DFT results

Calculations on rubidium azide [C2/m] with r2SCAN yield an electronic dielectric constant of 2.56.

With r²SCAN+D4, we obtain for AuAsSe [Pca21] an average volume per atom of 23.4 Å3/atom.

With r2SCAN, we obtain for KAu4Cd2 [I4/mmm] a calculated density of 11.87 g/cm^3, a cohesive energy of 2.64 eV atom⁻¹ and a DOS at the Fermi level of 0.217 per eV per atom.

Calculations on BiGeSbSe4 [R3m] with r²SCAN+rVV10 yield a net magnetization of 0.00 μ_B/atom.

With a learned potential, quasi-harmonic to first order, on a structure that the potential relaxed and DFT didn't, we obtain for ScReC2 [P63/mmc] a thermal expansion coefficient along the c axis at 300 K from a machine-learned potential of 4.7 ×10⁻⁶ K⁻¹.

Calculations on LuCu2Si2 [I4/mmm] with r2SCAN yield a Drude plasma frequency calculated with r2SCAN of 4.85 eV, a r2SCAN resistivity of a square wire of width 8 nm at 300 K of 33.6 uOhm cm, a ρph(77 K) from Ziman's formula with r2SCAN of 1.40 uOhm cm, a r2SCAN relative temperature coefficient of the electron-phonon resistivity, d(ln ρ)/dT, at 300 K of 0.384 % per K, a τ_Drude (300 K, r2SCAN) of 20.8 fs and a r2SCAN electrical resistivity anisotropy ratio (max/min) of 1.18.

Calculations on PbAl3Te4 [P-3m1] with r²SCAN+rVV10 yield an average volume per atom of 33.1 Å3/atom.

Calculations on RuAsP [Pmn21] with HSE06 yield a theoretical E_gap of 1.03 eV. In the lab, RuAsP (phase not stated) shows an optical gap of 0.8 eV (298 K, approximate, sintered powder, diffuse reflectance).

With PBEsol, we obtain for Na2Hg3PbBi4 [P4/mmm] a net magnetization of 0.00 μ_B/atom.

With r2SCAN, we obtain for BaAu2Sb2 [P4/nmm] an average volume per atom of 26.9 Å3/atom.

With r2SCAN, we obtain for RbHClF [Ima2] a net magnetization of 0.00 μ_B/atom.

With Boltzmann equation in PET-OMAD, on a structure that the potential relaxed and DFT didn't, we obtain for CsNbMoN4 [P63] (temperature: 300) a mean LTC at 300 K (phonon Boltzmann equation, machine-learned force field) of 1.65 W m⁻¹ K⁻¹, a highest principal lattice thermal conductivity at 300 K from the Peierls–Boltzmann equation with a machine-learned force field of 2.37 W m⁻¹ K⁻¹, a MLIP-BTE phonon thermal conductivity at 300 K, minimised over all directions of 1.29 W m⁻¹ K⁻¹, a ratio of largest to smallest principal lattice thermal conductivity at 300 K from the phonon Boltzmann equation with a machine-learnt potential of 1.84, a mean lattice contribution to the thermal conductivity at 300 K with all elements monoisotopic (Boltzmann equation, machine-learnt potential) of 1.68 W m⁻¹ K⁻¹ and an average fractional linewidth Γ/ω at T = 300 K from the phonon BTE with an ML potential of 5.9 %.

Calculations on Li2ThAs2 [P-3m1] with r2SCAN yield an electronic part of the relative permittivity at the r²SCAN level of 10.23.

With r2SCAN, we obtain for ThSnS [I4/mmm] a calculated density of 8.51 g/cm^3, a cohesive energy of 5.55 eV atom⁻¹ and a DOS at the Fermi level of 0.397 per eV per atom.

Calculations on NdZnAsO [P4/nmm] with a constant relaxation time in r²SCAN with spin-orbit coupling yield a constant-relaxation-time thermoelectric power for 10²⁰ electrons/cm³ at 600 K of -118 uV/K and a p-type Seebeck coefficient S (CRTA, p = 10²⁰ cm⁻³, T = 600 K) of 237 uV/K.

Calculations on LiLuHfTe4 [P2/m] with r2SCAN (remark: without LO-TO splitting) yield a highest phonon wavenumber at q = 0 (without LO–TO splitting) of 259 cm^-1.

With PBEsol with the coupling to phonons, we obtain for SnP3 [R-3m] an electronic heat capacity coefficient γel of 3.52 mJ/(mol K²).

With r2SCAN, we obtain for KFeSe2 [C2/m] a calculated density of 3.64 g/cm^3, an energy above the convex hull of competing phases of 11 meV per atom and a cohesive energy of 3.56 eV atom⁻¹.

With HSE06, we obtain for TlCu3O2 [P-3m1] a theoretical direct band gap of 2.07 eV, a calculated density of 6.59 g/cm^3 and an energy above the convex hull of competing phases of 32 meV per atom.

Calculations on NaOH·H2O [Cc] with PBEsol yield a calculated density of 1.71 g/cm^3. Experiment gives NaOH(H2O) (Pbca) a density of 1710 kg/m³, or 1.71 g/cm³.

With HSE06+D3, we obtain for cadmium sulphide [P3m1] an average volume per atom of 24.1 Å3/atom. Experiment gives CdS (F-43m) a volume of 24.81 Å³/atom (diffraction).

Calculations on Li2PdH2 [I4/mmm] with r2SCAN yield a calculated density of 4.15 g/cm^3, an energy above the convex hull of competing phases of -26 meV per atom, a cohesive energy of 2.85 eV atom⁻¹ and a DOS at the Fermi level of 0.07 per eV per atom.

Calculations on NbO2(ClO2) [Cc] with r²SCAN, of the electrons alone, at long wavelengths yield an optical birefringence of 0.164 and a refractive index n of 2.163.

With r2SCAN, we obtain for LaPt2Cd2 [I4/mmm] a net magnetization of 0.00 μ_B/atom.